DFT results

NaCl-type LiH
functional: GGA-PBEsol
calculated largest spacing between adjacent energy levels near the Fermi level: 2.721 eV
calculated occupied-unoccupied gap: 2.721 eV

Ge₂As₂Te₅ (P3̄m1, no. 164), neutral vacancy on the Ge sublattice, 36 atoms/cell
functional: HSEsol
calculated largest spacing between adjacent energy levels near the Fermi level: 0.684 eV
calculated occupied-unoccupied gap: 0.000 eV

ScTeCl, two-dimensional (2D) nanosheet, +1% in-plane biaxial strain
functional: MS2
calculated largest spacing between adjacent energy levels near the Fermi level: 1.171 eV
calculated occupied-unoccupied gap: 1.171 eV

MnPS₃ (C2/m, no. 12), neutral H in an interstitial position, 30 atoms/cell
functional: HSE
calculated largest spacing between adjacent energy levels near the Fermi level: 2.009 eV
calculated occupied-unoccupied gap: 0.000 eV
observed: undoped MnPS3 (monoclinic, C2/m): band gap = 3.0 eV

Ge2SiN4 (P21/m)
functional: mBJ
calculated largest spacing between adjacent energy levels near the Fermi level: 4.079 eV
calculated occupied-unoccupied gap: 4.079 eV

ordered HfGe₀.₅Si₀.₅O₄ (I4̄, no. 82), vanadium incorporated on the Hf sublattice (site 2 of 2), on 1 of 4 sublattice sites
functional: r²SCAN
remark: doubtful
calculated largest spacing between adjacent energy levels near the Fermi level: 1.240 eV

ordered Hf₀.₅Zr₀.₅Br₄ (P2, no. 3)
functional: HSE06@PBE
calculated largest spacing between adjacent energy levels near the Fermi level: 4.237 eV
calculated occupied-unoccupied gap: 4.237 eV

ordered Cd₀.₅Zn₀.₅S₀.₇₅Se₀.₂₅ (P3m1, no. 156)
functional: GGA-PBE
calculated largest spacing between adjacent energy levels near the Fermi level: 0.877 eV
calculated occupied-unoccupied gap: 0.877 eV

Pb₆S₅Se (P3̄m1, no. 164)
functional: r²SCAN
calculated largest spacing between adjacent energy levels near the Fermi level: 0.690 eV
calculated occupied-unoccupied gap: 0.690 eV

GaAl₅As₄Sb₂ (P1, no. 1)
functional: HSE
calculated largest spacing between adjacent energy levels near the Fermi level: 1.588 eV
calculated occupied-unoccupied gap: 1.588 eV

BiSb₃Se₄Te₂, neutral vacancy on the Se sublattice (site 2 of 4) in a sheet, 20 atoms/cell
functional: GGA-PBEsol
calculated largest spacing between adjacent energy levels near the Fermi level: 0.467 eV
calculated occupied-unoccupied gap: 0.343 eV

α-Ge₃N₄
functional: LDA
calculated largest spacing between adjacent energy levels near the Fermi level: 2.283 eV
calculated occupied-unoccupied gap: 2.283 eV

wurtzite CdO
functional: optB88-vdW
calculated largest spacing between adjacent energy levels near the Fermi level: 0.229 eV
calculated occupied-unoccupied gap: 0.000 eV
observed: CdO (Fm-3m): band gap = 0.84 eV (100 K, thermoreflectance)

fergusonite YNbO₄ (C2/c, no. 15)
functional: HSE06@PBE
calculated largest spacing between adjacent energy levels near the Fermi level: 5.632 eV
calculated occupied-unoccupied gap: 5.632 eV
observed: band gap = 4.55 eV (monoclinic fergusonite, powder, UV-vis diffuse reflectance)

ordered Sn₀.₅Si₀.₅O₂ (P4̄2₁m, no. 113), neutral vacancy on the Si sublattice, 24 atoms/cell
functional: PBE+D3(BJ)
calculated largest spacing between adjacent energy levels near the Fermi level: 1.707 eV
calculated occupied-unoccupied gap: 0.000 eV

K4ZnP2 (R-3m)
functional: HSE
calculated largest spacing between adjacent energy levels near the Fermi level: 1.689 eV
calculated occupied-unoccupied gap: 1.689 eV